First-principles data

formula & symmetry & case & experiment & method & result \\
\hline
NbWCo4 & P-6m2 & - & - & DFT (r2SCAN) & ρ 11.77 g/cc; mean nearest-neighbour distance 2.455 Å; a-axis length 4.676 Å; unit-cell parameter c 7.639 Å; average distance from the Nb site to its 16 nearest neighbors 2.778 Å \\
SmLaRh$_{2}$Cu$_{2}$ & Imm2, No. 44 & - & - & DFT-PBEsol & ρ 9.974 g/cc; mean nearest-neighbour distance 2.693 Å; a-axis length 4.922 Å; unit-cell parameter b 5.556 Å; unit-cell parameter c 7.576 Å; average distance from the Cu site to its 6 nearest neighbors 2.588 Å \\
In3BN4 & P3m1 & - & - & DFT (LDA) & ρ 6.714 g/cc; mean nearest-neighbour distance 1.911 Å; a-axis length 3.289 Å; unit-cell parameter c 10.86 Å; average distance from the In site to its 4 nearest neighbors 2.090 Å \\
Cs$_{2}$Ag$_{2}$Br$_{3}$Cl$_{3}$ & Fmm2, No. 42 & - & - & DFT-PBEsol & ρ 4.772 g/cc; a-axis length 10.44 Å; unit-cell parameter b 10.60 Å; unit-cell parameter c 10.42 Å \\
Pb$_{2}$ZrSnO$_{6}$ & Amm2, No. 38 & - & - & DFT-PBEsol & ρ 8.502 g/cc; mean nearest-neighbour distance 2.137 Å; a-axis length 4.127 Å; unit-cell parameter b 8.210 Å; unit-cell parameter c 8.305 Å; average distance from the Zr site to its 6 nearest neighbors 2.082 Å \\
LiInSe$_{2}$ & P$\bar{4}$m2, No. 115 & - & LiInSe2 (orthorhombic, Pna21): density = 4.47 g/cm³ & DFT (r2SCAN) & ρ 4.454 g/cc; mean nearest-neighbour distance 2.551 Å; a-axis length 4.151 Å; unit-cell parameter c 6.052 Å; average distance from the Li site to its 4 nearest neighbors 2.534 Å \\
SiC & Cm, No. 8 & - & SiC (hexagonal, P63mc): density = 3.16 g/cm³ & DFT-PBE & ρ 3.078 g/cc; mean nearest-neighbour distance 1.801 Å; a-axis length 10.50 Å; unit-cell parameter b 3.027 Å; unit-cell parameter c 7.870 Å; conventional unit-cell parameter β 120.2 degrees \\
ZnTe & - & - & density = 5.64 g/cm³ (zincblende), a = 6.09 Å (zincblende, 300 K) & DFT (r2SCAN) & ρ 5.612 g/cc; mean nearest-neighbour distance 2.647 Å; a-axis length 6.113 Å; average distance from the Zn site to its 4 nearest neighbors 2.647 Å \\
Sc$_{3}$InGa$_{2}$N$_{6}$ & C2, No. 5 & - & - & DFT (r2SCAN) & ρ 5.938 g/cc; mean nearest-neighbour distance 2.182 Å; a-axis length 5.470 Å; unit-cell parameter b 9.401 Å; unit-cell parameter c 5.464 Å; conventional unit-cell parameter β 109.6 degrees \\
Ba$_{2}$CeCrS$_{6}$ & P4/mmm, No. 123 & - & - & DFT-PBEsol & ρ 4.393 g/cc; mean nearest-neighbour distance 2.602 Å; a-axis length 5.062 Å; unit-cell parameter c 9.723 Å; average distance from the Cr site to its 6 nearest neighbors 2.431 Å \\
Hg$_{2}$SSe & Cm, No. 8 & - & - & DFT-PBEsol & ρ 7.805 g/cc; mean nearest-neighbour distance 2.580 Å; a-axis length 15.72 Å; unit-cell parameter b 4.254 Å; unit-cell parameter c 7.372 Å; conventional unit-cell parameter β 117.9 degrees \\
NaYSe2 & R-3m & - & a = 4.118, c = 20.82 Å (NaFeO2 type) & DFT-PBE & ρ 4.302 g/cc; mean nearest-neighbour distance 2.924 Å; a-axis length 4.143 Å; unit-cell parameter c 21.01 Å; average distance from the Se site to its 6 nearest neighbors 2.967 Å \\
TiTaSi$_{4}$ & Pm, No. 6 & - & - & DFT (LDA) & ρ 6.718 g/cc; mean nearest-neighbour distance 2.488 Å \\
rutile-type TaO$_{2}$ & - & - & density = 10 g/cm³ (tetragonal, 298 K), a = 4.709, c = 3.065 Å (tetragonal) & DFT-PBEsol & ρ 10.11 g/cc; mean nearest-neighbour distance 2.008 Å; a-axis length 4.952 Å; unit-cell parameter c 2.853 Å; average distance from the Ta site to its 6 nearest neighbors 2.046 Å \\
Ti & Fm$\bar{3}$m, No. 225 & - & Ti (P63/mmc): density = 4.5 g/cm³ (298 K); Ti (fcc, Fm-3m): a = 4.116 Å (film, nanostructure, nanocrystalline, ECR plasma sputtered on NaCl, X-ray and electron diffraction) & DFT-PBEsol & ρ 4.766 g/cc; mean nearest-neighbour distance 2.868 Å; a-axis length 4.056 Å; average distance from the Ti site to its 12 nearest neighbors 2.868 Å \\
CdHgBe3Se5 & Imm2 & - & - & DFT-PBE & ρ 5.592 g/cc; mean nearest-neighbour distance 2.355 Å; a-axis length 3.874 Å; unit-cell parameter b 3.874 Å; unit-cell parameter c 29.08 Å; average distance from the Be site to its 4 nearest neighbors 2.286 Å \\
LiIrF$_{6}$ & R$\bar{3}$, No. 148 & - & a = 5.061, c = 13.626 Å (299 K, synchrotron powder XRD) & DFT-PBEsol & ρ 5.147 g/cc; mean nearest-neighbour distance 1.913 Å; unit-cell parameter c 13.56 Å; average distance from the Ir site to its 6 nearest neighbors 1.899 Å \\
Ge3Sn3N8 & R-3m & - & - & DFT-PBEsol & ρ 7.037 g/cc; mean nearest-neighbour distance 1.976 Å; a-axis length 6.121 Å; unit-cell parameter c 14.97 Å; average distance from the Sn site to its 6 nearest neighbors 2.153 Å \\
GeSi$_{3}$O$_{8}$ & P321, No. 150 & ordered P321 structure with 50% unlike-atom pairs & - & DFT-PBEsol & ρ 2.415 g/cc; mean nearest-neighbour distance 1.626 Å; a-axis length 5.083 Å; unit-cell parameter c 17.51 Å \\
TaMoSe$_{3}$Te & P3m1, No. 156 & - & - & PBE+D3(BJ) & ρ 8.246 g/cc; mean nearest-neighbour distance 2.595 Å; a-axis length 3.397 Å; unit-cell parameter c 12.92 Å; average distance from the Ta site to its 6 nearest neighbors 2.672 Å \\
Ge4Sn & C2/m & - & - & DFT-PBE & ρ 5.178 g/cc; mean nearest-neighbour distance 2.528 Å; a-axis length 21.81 Å; unit-cell parameter b 4.200 Å; unit-cell parameter c 5.954 Å; conventional unit-cell parameter β 105.7 degrees \\
CaCo2CO & Fmmm & - & - & DFT-PBE & ρ 4.275 g/cc; mean nearest-neighbour distance 1.997 Å; a-axis length 7.682 Å; unit-cell parameter b 8.616 Å; unit-cell parameter c 8.729 Å; average distance from the Ca site to its 16 nearest neighbors 3.028 Å \\
rhombohedral BaTiO$_{3}$ & - & - & a = 5.656, c = 6.953 Å (diffraction); BaTiO3 (phase not stated): density = 6.02 g/cm³ (with 0.45 wt% Fe2O3) & DFT (r2SCAN) & ρ 5.960 g/cc; mean nearest-neighbour distance 2.067 Å; a-axis length 5.678 Å; unit-cell parameter c 6.982 Å; minimum Ti–neighbor distance d$_{min}$ 1.888 Å \\
La$_{2}$TiScO$_{6}$ & P4/mmm, No. 123 & - & - & DFT (LDA) & ρ 6.350 g/cc; mean nearest-neighbour distance 2.115 Å; a-axis length 3.936 Å; unit-cell parameter c 7.876 Å; average distance from the Sc site to its 6 nearest neighbors 1.986 Å \\
LaPd2Si3 & P6/mmm & - & - & DFT-PBEsol & ρ 7.139 g/cc; mean nearest-neighbour distance 2.653 Å; a-axis length 5.341 Å; unit-cell parameter c 4.105 Å; average distance from the Si site to its 8 nearest neighbors 2.619 Å \\
Pb$_{2}$FeN$_{2}$ & I4/mmm, No. 139 & - & - & rev-vdW-DF2 & ρ 8.780 g/cc; mean nearest-neighbour distance 2.089 Å; a-axis length 3.351 Å; unit-cell parameter c 16.78 Å; average distance from the Fe site to its 2 nearest neighbors 1.821 Å \\
Pb2SiGe3 & Cm & - & - & DFT (r2SCAN) & ρ 6.583 g/cc; mean nearest-neighbour distance 2.510 Å; a-axis length 14.11 Å; unit-cell parameter b 4.275 Å; unit-cell parameter c 6.108 Å; conventional unit-cell parameter β 115.2 degrees \\
HfZrO$_{4}$ & I4$_{1}$/a, No. 88 & - & - & DFT-PBEsol & ρ 8.380 g/cc; mean nearest-neighbour distance 2.064 Å; a-axis length 5.057 Å; unit-cell parameter c 10.34 Å; average distance from the Zr site to its 4 nearest neighbors 2.073 Å \\
dhcp Co & P6$_{3}$/mmc, No. 194 & - & Co (α): density = 8.9 g/cm³ (293 K) & DFT-PBEsol & ρ 9.454 g/cc; mean nearest-neighbour distance 2.441 Å; a-axis length 2.452 Å; unit-cell parameter c 7.953 Å; average distance from the Co site to its 12 nearest neighbors 2.446 Å \\
Sn$_{2}$SeTe$_{3}$ & P3m1, No. 156 & - & - & PBE+D3(BJ) & ρ 6.573 g/cc; mean nearest-neighbour distance 2.970 Å; a-axis length 4.036 Å; unit-cell parameter c 12.52 Å; average distance from the Sn site to its 6 nearest neighbors 3.035 Å \\
Cu$_{2}$MgHfO$_{4}$ & P$\bar{3}$m1, No. 164 & - & - & DFT-PBE & ρ 6.189 g/cc; mean nearest-neighbour distance 1.891 Å; a-axis length 3.302 Å; unit-cell parameter c 11.20 Å; average distance from the Mg site to its 6 nearest neighbors 2.157 Å \\
PbZnSe$_{2}$ & P3m1, No. 156 & - & - & rev-vdW-DF2 & ρ 6.052 g/cc; mean nearest-neighbour distance 2.575 Å; a-axis length 4.072 Å; unit-cell parameter c 8.225 Å; mean distance between the Se site and its first-shell neighbors 2.630 Å \\